Computed values

| formula | symmetry | case | method | remark | calculated lowest direct bandgap [eV] | experimental value |
|---|---|---|---|---|---|---|
| ScBiSb2Te6 | - | 2D slab, +1.5% in-plane biaxial strain | HSE06 | - | 1.672 | - |
| corundum-type In2O3 | R-3c | +2.4% biaxial strain in the (0001) plane | HSE06@PBE | - | 2.223 | unstrained In2O3 (cubic, Ia-3): band gap = 2.8 eV (direct) |
| GaAl2N3 | P3m1 | constrained to the InAl2N3 lattice | r2SCANh | - | 3.358 | GaAl2N3 (alloy, P63mc): band gap = 4.87 eV (film, optical transmittance and reflectance) |
| Pb2HfTiO6 | Fm-3m | -0.75% isotropic strain within the (001) plane | PBEsol | - | 2.420 | - |
| zinc gallium oxide spinel | - | +3.6% axial strain in the [111] direction | HSE06@PBE | - | 4.139 | - |
| Ga3TeSeS | - | 2D slab | PBE0@PBE | - | 3.229 | - |
| rutile-type CaBr2 | P42/mnm | at 1 GPa | r²SCAN | - | 4.999 | - |
| SrAlSiH | P3m1 | - | GW (G0W0 from PBE) | - | 1.693 | - |
| As2Os2O7 | Fd-3m | - | PBEsol | doubtful: the gap is so narrow that the bands may be crossed or inverted | 0.127 | - |
| cubic perovskite cesium lead trifluoride | - | - | WC | - | 2.710 | - |
| LiBaP | P-62m | +0.8% isotropic strain within the (0001) plane | HSE06 | - | 1.385 | - |
| zinc-blende SiGe | - | +0.8% isotropic strain within the (001) plane | HSE06@PBE | - | 2.310 | - |
| InF3 (indium(III) fluoride) | Pm-3m | biaxially strained by -3% in the (110) plane, cell otherwise fixed | HSE06@PBE | - | 6.924 | unstrained InF3 (R-3c): band gap = 8.2 eV |
| InGaAl2N4 | P-42m | +0.8% uniaxial strain along [001] | HSE06@PBE | - | 3.086 | - |
| Sn4SSe3 | Pm | - | GW (G0W0 from PBEsol) | - | 1.006 | Sn4SSe3 (alloy, Pnma): band gap = 0.94 eV (300 K) |
| AuAgI2 | R3m | - | HSE06 | - | 1.306 | - |
| MgTiO3 | P4mm | - | PBEsol | - | 3.147 | MgTiO3 (geikielite, R-3): band gap = 3.7 eV |
| SnHfS4 | P-3m1 | - | PBE+D3(BJ) | - | 1.612 | - |
| Cd4ZnSe4Te | R3m | uniaxial ε_[0001] = +2%, ε_⊥ = 0 | HSEsol | - | 0.492 | - |
| In5Al2N7 | C2 | -0.8% isotropic strain within the (001) plane | PBEsol | - | 0.567 | - |
| GaS (gallium monosulfide) | - | 2D slab, +3% in-plane biaxial strain | PBE | - | 1.852 | - |
| NaBiS2 (sodium bismuth disulfide) | I41/amd | +3% isotropic strain within the (001) plane | PBE | - | 1.023 | NaBiS2 (alloy, Fm-3m): band gap = 1.4 eV (nanostructure, optical absorption) |
| AgMg2GaSe4 | Pmn21 | biaxially strained by +3.6% in the (010) plane, cell otherwise fixed | PBEsol | - | 1.085 | - |
| TiO2(B) | C2/m | - | optB88-vdW | - | 2.909 | TiO2 (anatase, I41/amd): smallest direct gap = 3.98 eV (experiment quoted from earlier work) |